| formula | symmetry | system | theory | remark | average volume per atom [Å3/atom] | lab value |
|---|---|---|---|---|---|---|
| Zn4S3Se | P3m1 | +1% uniaxial strain along [11-20] | Stillinger-Weber (force field) | - | 21 | - |
| Ba2GdSbO6 | Fm-3m | - | MACE-MPA-0+D3(BJ) (machine-learned potential) | - | 15 | - |
| Ca2NH | P-3m1 | - | SevenNet-0+D3(BJ) (machine-learned potential) | - | 16 | Ca2NH (Fd-3m): volume 16.28 Å³/atom (293 K, diffraction) |
| Ga2AlN3 | P3m1 | -1% biaxial strain in the (11-20) plane | PBEsol | - | 11 | - |
| AuC6 | P6/mmm | pressure: 12 GPa | PBEsol | - | 10 | - |
| Ba4MgCdSn2 | R-3m | - | r²SCAN | - | 38 | - |
| Cs4V2Ga7 | R-3m | - | PBE | - | 31 | - |
| Zr2CN | P4/mmm | +1.5% [100] uniaxial strain | PBEsol | - | 12 | - |
| cubic SrHfO3 | Pm-3m | at 2 GPa | PET-MAD-S 1.6 (machine-learned potential) | - | 14 | - |
| TiCu | P-6m2 | -0.8% equibiaxial strain in (0001) | EAM (force field) | doubtful: it relaxed to a cell whose proportions differ from the given one's by over 8% | 15 | unstrained TiCu (P4/mmm): volume 14.08 Å³/atom (diffraction) |
| BiSbS3 | R3m | -1.5% [1-100] uniaxial strain | PBE+D3(BJ) | - | 24 | - |
| tetragonal K2SnBr6 | P4/mnc | - | PBE | - | 36 | - |
| InBAsSb | Pmm2 | - | PET-OMat-S (machine-learned potential) | - | 23 | - |
| Au2CoSn | C2/m | at 0.5 GPa | PBEsol | - | 17 | - |
| Pb2NbTiO6 | P4mm | - | MACE-MPA-0 (machine-learned potential) | - | 14 | - |
| TiHf2Si6 | C222 | - | PBEsol | - | 15 | - |